formula & symmetry & case & method & remark & V/N [Å^3/atom] & observed \\
\hline
rhombohedral ordered Si0.4Ge0.6 & R3m, rhombohedral & at a pressure of 1.5 GPa & Tersoff (force field) & - & 21.2 & - \\
V2GaC MAX phase & - & - & MACE-MPA-0 (machine-learned potential) & - & 12.0 & - \\
rhombohedral Zr5Al2Ge3 & R-3m, rhombohedral & - & HSE06 & - & 21.2 & - \\
rhombohedral Hg2Zn5S5Se2 & R3m, rhombohedral & - & PBEsol & - & 21.8 & - \\
orthorhombic Ba4AsBr5 & Immm, orthorhombic & - & SOGGA & - & 38.4 & - \\
rhombohedral Ge2S3 & R-3, rhombohedral & - & rev-vdW-DF2 & - & 20.6 & - \\
MoRuIrO6 & P-3m1 & at 4 GPa & MACE-MPA-0 (machine-learned potential) & - & 10.0 & - \\
CsCdBiBr6 & P312 & - & r²SCAN & - & 41.9 & - \\
monoclinic NiTi2S4 & C2/m, monoclinic & - & HISS & - & 15.9 & - \\
orthorhombic perovskite CaZrO3 & - & +0.8% (010) biaxial strain & r²SCAN & - & 13.1 & unstrained CaZrO3 (Pnma): volume = 12.87 Å³/atom (diffraction) \\
monoclinic FePtSb6 & C2/m, monoclinic & - & PET-OMat-S (machine-learned potential) & - & 25.2 & - \\
rhombohedral SnSi8C & R3m, rhombohedral & at a pressure of 3 GPa & r²SCAN & - & 18.8 & - \\
monoclinic ordered Al2Te0.5Se2.5 & C2, monoclinic & - & MACE-MPA-0 (machine-learned potential) & - & 21.9 & - \\
Ge10SiC & Cm & - & PBEsol & - & 20.5 & - \\
hexagonal Ni3In & P6_3/mmc, hexagonal & -0.8% axial strain in the [0001] direction & PBEsol & - & 12.5 & - \\
Co4CuSe8 & F-43m & +0.5% biaxial strain in the (111) plane & r²SCAN & - & 18.6 & - \\
tetragonal W4Ni & I4/m, tetragonal & -1% (001) biaxial strain & MEAM (force field) & doubtful: it relaxed to a cell whose proportions differ from the given one's by over 8% & 14.6 & - \\
tetragonal ordered Ba0.5Sr0.5Co2P4 & P4/mmm, tetragonal & +1% (001) biaxial strain & SevenNet-l3i5 (machine-learned potential) & - & 17.2 & - \\
monoclinic K2CN2 & C2/m, monoclinic & - & optB86b-vdW & - & 17.7 & - \\
tetragonal MgIn2SiN4 & I-42m, tetragonal & +2.4% (001) biaxial strain & r²SCAN & - & 13.1 & - \\
cubic W3Pt & Pm-3n, cubic & - & PET-OMAD-S (machine-learned potential) & - & 15.5 & - \\
cubic W & Pm-3n, cubic & - & PBEsol & - & 15.9 & volume = 16.42 Å³/atom (diffraction) \\
tetragonal ordered Mg0.5Zn0.5S & P-4m2, tetragonal & -0.75% (001) biaxial strain & HSE06 & - & 21.1 & - \\
Ru2As2TeSe & P-1 & at 6 GPa & r²SCAN & - & 18.2 & - \\
cubic NbAg7 & Fm-3m, cubic & - & r²SCAN & - & 17.5 & - \\
Co5PdNi2 & R3m & at 5 GPa & MACE-MPA-0 (machine-learned potential) & - & 11.3 & - \\
rhombohedral ordered Hg0.2Cd0.8Se0.4Te0.6 & R3m, rhombohedral & - & HSE06 & - & 32.8 & - \\
Fe3Pt2Ni & C2/m & at 9 GPa & MACE-MPA-0 (machine-learned potential) & - & 12.8 & - \\
Zn2Gd & Fd-3m & +1% uniaxial strain along [110] & PBEsol & - & 18.6 & - \\
orthorhombic AgSbTe2 & Amm2, orthorhombic & - & OFR2 & - & 26.9 & AgSbTe2 (P4/mmm): volume = 27.91 Å³/atom (293 K, diffraction) \\
Ba4Mg3Cd & P4/mmm & - & PET-OMAD-S (machine-learned potential) & - & 38.3 & - \\
CSe2 & P42/mnm & at 0.5 GPa & rVV10 & - & 27.8 & - \\